{"compound": "CoSn2O5", "space_group": "Cmcm", "method": "r²SCAN+U", "bulk modulus [GPa]": 162}
{"compound": "Ruddlesden-Popper Sr3Cr2O7", "space_group": "I4/mmm", "method": "HSE06", "theoretical band-gap energy [eV]": 0.00}
{"compound": "Lu2NiRhO6", "space_group": "P21/c", "method": "HSE06", "mean atomic volume [Å³/atom]": 10.9}
{"compound": "ZrSnF6", "space_group": "P2/c", "system": "(010) surface", "method": "r²SCAN+rVV10", "surface formation energy [J m⁻²]": 0.23}
{"compound": "TiPd3Pt4", "space_group": "I4/mmm", "method": "r²SCAN", "mean atomic volume [Å³/atom]": 15.1}
{"compound": "ThMg2Si2", "space_group": "P-3m1", "method": "r²SCAN", "bulk modulus [GPa]": 72}
{"compound": "anticotunnite sodium sulfide", "method": "r²SCAN+rVV10", "formation energy from the elements [eV atom⁻¹]": -1.24, "observed": "Na2S (Fm-3m): formation enthalpy = -365 kJ/mol, or -1.26 eV/atom (298 K, thermochemical tables)"}
{"compound": "CaC2-type barium peroxide", "method": "HSE06", "theoretical band-gap energy [eV]": 3.84}
{"compound": "Ag6NiF12", "space_group": "R-3", "method": "r²SCAN", "total magnetic moment per atom [Bohr magnetons per atom]": 0.11}
{"compound": "TmCoSi2", "space_group": "Cmcm", "method": "r²SCAN", "remark": "4f moments left out", "total magnetic moment per atom [Bohr magnetons per atom]": 0.00}
{"compound": "SrCr10O15", "space_group": "Cmce", "method": "r²SCAN", "mean atomic volume [Å³/atom]": 10.4, "observed": "volume = 10.18 Å³/atom (diffraction)"}
{"compound": "Th3GeSi", "space_group": "Cmmm", "method": "r²SCAN", "mean atomic volume [Å³/atom]": 26.1}
{"compound": "(SOF3)(PF6)", "space_group": "Pnma", "method": "r²SCAN+rVV10", "mean atomic volume [Å³/atom]": 12.3}
{"compound": "ZnAl2GeN4(230)", "space_group": "Pmn21", "method": "r²SCAN", "surface formation energy [J m⁻²]": 2.12}
{"compound": "spinel zinc indate", "method": "HSE06", "formation energy from the elements [eV atom⁻¹]": -1.58}
{"compound": "Mn2FeGa3", "space_group": "C2/m", "method": "r²SCAN", "mass density [g cm⁻³]": 7.57, "E_hull (compound itself excluded from the hull) [meV per atom]": 5, "cohesive energy E_c [eV atom⁻¹]": 3.47, "DOS at E_F [per eV per atom]": 0.34}
{"compound": "Pb8Ti8O23", "space_group": "Pm", "method": "r²SCAN+U", "total magnetic moment per atom [Bohr magnetons per atom]": 0.00}
{"compound": "CoPt3O6", "space_group": "Cmmm", "method": "r²SCAN", "formation energy from the elements [eV atom⁻¹]": -0.76}
{"compound": "MgHgSe2", "space_group": "Pmn21", "method": "HSE06", "theoretical minimum direct energy gap [eV]": 1.35}
{"compound": "Fe2MoAl", "space_group": "Fm-3m", "method": "r²SCAN", "total magnetic moment per atom [Bohr magnetons per atom]": 0.00}
{"compound": "Co3Zn5", "space_group": "Cmmm", "method": "the RPA on formation and cohesion (on r²SCAN's orbitals)", "remark": "from ferromagnetic hcp Co", "RPA formation energy [eV atom⁻¹]": 0.12}
{"compound": "Sr2SF2(01-13)", "space_group": "P-3m1", "method": "r²SCAN", "surface formation energy [J m⁻²]": 0.55}
{"compound": "PbMgO3", "space_group": "R-3", "method": "AFQMC on cohesion (with the RPA's size correction)", "cohesive energy from auxiliary-field quantum Monte Carlo [eV atom⁻¹]": 4.49, "relative correlation contribution to the cohesive energy [%]": 48.3}
{"compound": "CaZnOS", "space_group": "P63mc", "system": "gap: HSE06, wavelength: 589, thickness: 500", "method": "r²SCAN with independent particles and HSE06's gap, at 589 nm", "n at 589 nm (for ħω < direct E_g)": 2.15, "double refraction at 589 nm (if that is longer than the direct-gap wavelength)": 0.113}